Calculated properties

According to r2SCAN+D3(BJ), ordered SnS1.25Se0.75 in Cm (Cm order with 33% unlike pairs) has a calculated band gap of 1.13 eV. In experiments on SnS1.25Se0.75 (alloy, P-3m1), the optical gap is 1.71 eV (300 K, piezoreflectance).

At the PW91+SOC level, a 2D sheet of MoS2 shows a calculated band gap of 1.72 eV.

According to DFT-PBE, a 2D sheet of ordered SnS1.8Se0.2 (+2% biaxial strain in its plane) has a calculated band gap of 1.32 eV.

At the DFT-r2SCAN level, Li2NaSb in Fm-3m shows a calculated band gap of 1.20 eV.

At the optB88-vdW level, TaSbS5 in I4mm shows a calculated band gap of 0.00 eV.

According to HSEsol, Al3PAs2 in P3m1 has a calculated band gap of 1.98 eV.

According to r2SCAN+rVV10, ordered Al0.5In1.5O3 in R3 (+0.8% biaxial strain in the (0001) plane) has a calculated band gap of 2.08 eV.

At the HSEsol level, LaScO3 in P3m1 shows a calculated band gap of 5.03 eV. Experimentally, LaScO3 (Pnma) has a band gap of 6.0 eV (onset of optical conductivity).